{"compound": "LaCe2I2Br5", "space_group": "I4/mmm, tetragonal", "method": "hybrid DFT (HSE06)", "largest atomic moment [μB]": 1.24, "magnetisation [T]": 0.11}
{"compound": "UCo4B4", "space_group": "P42/nmc, tetragonal", "system": "non-spin-polarized", "method": "DFT (r2SCAN)", "formation energy [eV per atom]": -0.30}
{"compound": "Mn2O3", "space_group": "C2/c", "lab value": "Mn2O3 (Pbca): ordered moment = 4.2 μB (for Mn, 2 K, neutron powder diffraction)", "method": "r2SCAN+U+rVV10", "largest atomic moment [μB]": 3.34, "magnetisation [T]": 0.00, "lead of parallel spins over the best other order [meV per magnetic atom]": -32}
{"compound": "CsCoScSe3", "space_group": "Cmcm, orthorhombic", "system": "transition: Néel", "method": "r2SCAN linear response, mean field", "mean-field Néel temperature by linear response [K]": 219}
{"compound": "CsW2F7", "space_group": "P4/mmm, tetragonal", "method": "r2SCAN+U+rVV10", "net magnetic moment [μB per atom]": 0.00}
{"compound": "MgIn2S2", "space_group": "P-3m1, trigonal", "method": "r2SCAN+rVV10", "net magnetic moment [μB per atom]": 0.00}
{"compound": "CsCa2Au2", "space_group": "I4/mmm, tetragonal", "method": "DFT (PBE)", "volume [Å³ per atom]": 33.8}
{"compound": "BeZnB4C4", "space_group": "Pm, monoclinic", "method": "hybrid DFT (HSE06)", "calculated least direct gap [eV]": 1.84}
{"compound": "NpRh4As3", "space_group": "P4/mmm, tetragonal", "method": "DFT (PBE)", "density [g/cm³]": 10.52, "energy above competing phases [meV/atom]": 17, "cohesive energy [eV/atom]": 5.12, "states at Fermi level [per eV per atom]": 0.86}
{"compound": "Sr2CaTeO6", "space_group": "P21/c, monoclinic", "method": "an optimally tuned hybrid (PBE-based, with a spin-orbit correction)", "calculated excess of the least direct gap over the band gap, by the optimally tuned hybrid [eV]": 0.09}
{"compound": "Ca3Ta2O8", "space_group": "P1, triclinic", "method": "DFT (r2SCAN)", "net magnetic moment [μB per atom]": 0.00}
{"compound": "PtAlSb", "space_group": "F-43m", "method": "DFT (r2SCAN)", "density [g/cm³]": 9.52, "energy above competing phases [meV/atom]": 179, "cohesive energy [eV/atom]": 4.54, "states at Fermi level [per eV per atom]": 0.25}
{"compound": "Mn6Ni16P7", "space_group": "Fm-3m, cubic", "lab value": "volume = 11.57 Å³/atom (diffraction)", "method": "DFT (r2SCAN)", "volume [Å³ per atom]": 11.2}
{"compound": "CaNi3", "space_group": "R-3m", "method": "DFT (r2SCAN)", "net magnetic moment [μB per atom]": 0.27}
{"compound": "Li2CoBr4", "space_group": "Cmmm", "method": "r2SCAN+rVV10", "largest atomic moment [μB]": 2.59, "magnetisation [T]": 0.22, "lead of parallel spins over the best other order [meV per magnetic atom]": 118}
{"compound": "LaFe2Rh2", "space_group": "I4/mmm, tetragonal", "method": "DFT (PBE)", "net magnetic moment [μB per atom]": 0.00}